barium mercury fluoride BaHgF₄ (R-3m), at 4 GPa
functional: PBE0@PBE
computed band gap: 5.22 eV

potassium tantalum niobium oxide K₂TaNbO₆ (Fm-3m)
functional: HSE06
computed band gap: 3.08 eV
experiment: KTa0.5Nb0.5O3 (alloy): band gap 3.6 eV

potassium titanium molybdenum oxide K₂TiMoO₆ (P4/mmm), at 15 GPa
functional: PBEsol
density of states within about 0.2 eV of the Fermi level: 0.087 states/eV per atom

AlBNP (P-6m2)
functional: HSE06@PBE
computed smallest direct gap: 0.787 eV

kesterite Cu₂ZnSnSe₄, +1.2% biaxial strain in the (001) plane
functional: PBEsol
volume: 22.9 Å³ per atom
experiment: unstrained Cu2ZnSnSe4 (I-42m): volume 22.93 Å³/atom (diffraction)

zinc blende InN
functional: LDA
volume: 15.3 Å³ per atom
experiment: InN (P63mc): volume 15.39 Å³/atom (diffraction)

MoFeCo2P2 (P-62m), +3% uniaxial strain along [0001]
functional: WC
computed band gap: 0.00 eV

alpha-MnTe (P6₃/mmc), +2.4% biaxial strain in the (0001) plane
functional: WC
net magnetic moment: 0.00 μB per atom

In2TeSe, sheet
functional: PBEsol+D3(BJ)
remark: doubtful
electron affinity: 4.02 eV

intermetallic PtAl₂ (I4/mmm), -1% biaxial strain in the (001) plane
functional: PBEsol
density of states within about 0.2 eV of the Fermi level: 0.236 states/eV per atom
mean Fermi velocity: 9.635 10⁵ m/s

SnGe₃Si₂N₈ (Imm2)
functional: PET-OMat-S (machine-learned potential)
shear modulus (Hill average): 159.6 GPa
Young's modulus (Hill average): 385.9 GPa
Poisson's ratio (Hill average): 0.209
Vickers hardness (empirical estimate): 24.10 GPa
longitudinal speed of sound in a polycrystal: 8.581 km/s
transverse speed of sound in a polycrystal: 5.204 km/s

GeSb₂Se₄, atomically thin sheet, +2.4% biaxial strain in its plane
functional: rev-vdW-DF2
computed band gap: 0.00 eV

M'-YTaO₄
functional: PET-OMat-S (machine-learned potential)
volume: 12.6 Å³ per atom
experiment: volume 12.22 Å³/atom (diffraction)

intermetallic AgInSn (F-43m)
functional: PBE+D3(BJ)
density of states within about 0.2 eV of the Fermi level: 0.312 states/eV per atom
mean Fermi velocity: 9.680 10⁵ m/s

gadolinium iron boride Gd₄Fe₃B₆ (R-3m)
functional: PBE+U
volume: 14.1 Å³ per atom

PbMg₅S₃Se₃ (Cm)
functional: r2SCAN
lattice constant a: 15.10 Å
lattice constant b: 4.184 Å
lattice constant c: 10.10 Å
density: 3.511 g/cm³
mean distance to the nearest neighbour: 2.503 Å
β of the conventional cell: 101.0 °